DFT results

When trigonal ordered HgS0.25Se0.25Te0.5 [P3m1] (+1.6% strain applied along the [0001] axis) is calculated with PET-OMAD-S (machine-learned potential), the strain energy Es is 1.478 meV atom⁻¹ and the uniaxial stress (tension positive) is 0.945 GPa.
We ran MACE-MPA-0 (machine-learned potential) on hexagonal ordered Ru2Si0.5Ge0.5 [P-6m2] (remark: without LO-TO splitting) and found that its highest optical phonon frequency at Γ is 309 1/cm.
When monoclinic TiSiC2 [Pm] is calculated with PET-OMat-S (machine-learned potential), the formation energy from the elements is -0.11 eV per atom.
We ran PBEsol on Zr2NbCN2 [Pm] and found that its mass density is 6.976 g/cm3, its average distance from each atom to its closest neighbor is 2.177 Å, its unit-cell parameter a is 5.244 Å, its lattice parameter b is 2.993 Å, its lattice parameter c is 5.408 Å and its lattice parameter β (conventional cell) is 117.8 deg.
When Ag is calculated with GFN1-xTB (tight binding), the cell volume per atom is 18.9 Å³ per atom. In experiments on it, the volume is 17.05 Å³/atom (293 K, diffraction).
When L12 NbCo3 [Pm-3m] (P = 7.5 GPa) is calculated with optB88-vdW, the elastic stiffness c44 is 183.1 GPa, the Poisson's ratio (Voigt–Reuss–Hill average) is 0.274, the polycrystalline longitudinal sound velocity is 6.974 km/s, the polycrystalline transverse sound velocity is 3.893 km/s and the θD^el is 569.2 K.
We ran mBJ on tetragonal Pb2HfSnO6 [I4mm] and found that its reciprocal of the direction-averaged inverse hole effective mass is 0.798 m_0.
We ran PET-OMAD-S (machine-learned potential) on orthorhombic GaAl2NP2 [Imm2] and found that its θD^el is 525.8 K.
We ran rev-vdW-DF2 on MnCl2 [C2/m] and found that its formation energy from the elements is -1.17 eV per atom. Experiment gives MnCl2 (R-3m) a formation enthalpy of -482.4 kJ/mol (298 K).
We ran WC on orthorhombic TaTiW2 [Pmmm] and found that its cell volume per atom is 16.2 Å³ per atom.
We ran B3LYP on B2 CsAu (P = 2 GPa) and found that its calculated direct band gap is 2.087 eV.
We ran PBEsol on rhombohedral ordered In0.5Al1.5O3 [R3] (constrained to the GaAl3O6 lattice) and found that its static dielectric constant κ is 10.1.
We ran HSE06@PBE on monoclinic Ge2CO6 [C2] (under biaxial strain of +0.8% in the (001) plane) and found that its calculated band gap is 5.66 eV.
We ran PBE on δ-AuSn (sheared by +3% between the [0001] and [11-20] axes) and found that its calculated band gap is 0.00 eV. Experimentally, unstrained AuSn (B8_1, P63/mmc) has a band gap of 0 eV (a metal, no gap).
We ran PBE+D3(BJ) on trigonal ordered MoSe1.5Te0.5 [P3m1] (under biaxial strain of -1.5% in the (0001) plane) and found that its lowest optical phonon frequency at Γ (imaginary shown as negative) is 31.31 1/cm.
When orthorhombic Hf4CN3 [Cmmm] (under biaxial strain of +3% in the (100) plane) is calculated with TPSS, the N(E) within ~0.2 eV of EF is 0.269 states/eV per atom.
We ran PBE on trigonal Al2NP [P3m1] (under biaxial strain of +0.75% in the (0001) plane) and found that its unit-cell parameter a is 3.519 Å, its lattice parameter c is 5.778 Å, its mass density is 2.651 g/cm3, its average distance from each atom to its closest neighbor is 2.046 Å, its minimum first-shell distance around N is 1.913 Å and its longest N–neighbour distance in the first coordination sphere is 2.087 Å.
We ran LDA on tetragonal In2AlP2As [I-4m2] and found that its K0 is 72 GPa.
We ran PET-OMat-S (machine-learned potential) on Ru2CoNi [Fm-3m] (at 6 GPa) and found that its cell volume per atom is 12.1 Å³ per atom.
When monoclinic HfVSe4 [Pc] is calculated with LAK (remark: doubtful: it includes the strain energy of another functional's geometry), the formation energy from the elements is -0.87 eV per atom.
We ran PET-OMAD-S+D3(BJ) (machine-learned potential) on trigonal ordered ZrS1.5Se0.5 [P3m1] and found that its cell volume per atom is 21.0 Å³ per atom.
We ran revPBE on monoclinic Rh2AuAg [P2/m] and found that its cell volume per atom is 16.3 Å³ per atom.
We ran PBEsol on orthorhombic Pd4Co2Si3 [Amm2] (spin-paired calculation) and found that its N(E) within ~0.2 eV of EF is 0.664 states/eV per atom and its E − E(FM start) is 6.46 meV per Co atom.
We ran r2SCAN+D3(BJ) on WSTe [Pm] (-2% uniaxial strain along [010]) and found that its unit-cell parameter a is 5.928 Å, its lattice parameter b is 3.265 Å, its lattice parameter c is 13.69 Å, its mass density is 8.611 g/cm3, its average distance from each atom to its closest neighbor is 2.530 Å and its minimum first-shell distance around W is 2.392 Å.
We ran optB88-vdW on trigonal WSi3C4 [P3m1] and found that its cell volume per atom is 11.1 Å³ per atom.
When monoclinic In4YAl3N8 [Cm] is calculated with SCAN, the cell volume per atom is 13.7 Å³ per atom.
When PbSiCSn [P3m1] (on the lattice of GeSiCSn) is calculated with PBE, the average distance from each atom to its closest neighbor is 2.243 Å and the average Pb-site bond length (first coordination sphere) is 2.725 Å.
When Li8S3O [Pm-3m] (+1.5% biaxial strain in the (001) plane) is calculated with PBEsol+D3(BJ), the cell volume per atom is 13.1 Å³ per atom.
We ran r²SCAN on tetragonal ordered In0.5Ga0.5N [P-4m2] (under biaxial strain of -3% in the (001) plane) and found that its cell volume per atom is 13.0 Å³ per atom.
We ran r2SCAN+rVV10 on rhombohedral ordered Mg0.5Zn0.5SnO3 [R3] and found that its lowest optical phonon frequency at Γ (imaginary shown as negative) is 133.0 1/cm.
When LaYLu2O6 [Pm] (-2% uniaxial strain along [100]) is calculated with PET-OMAD-S (machine-learned potential), the strain energy Es is 1.435 meV atom⁻¹ and the uniaxial stress (tension positive) is -1.814 GPa.
We ran PBEsol on MnZrO3 [R-3] (remark: doubtful) and found that its effective mass of electrons is 2.36 m_0.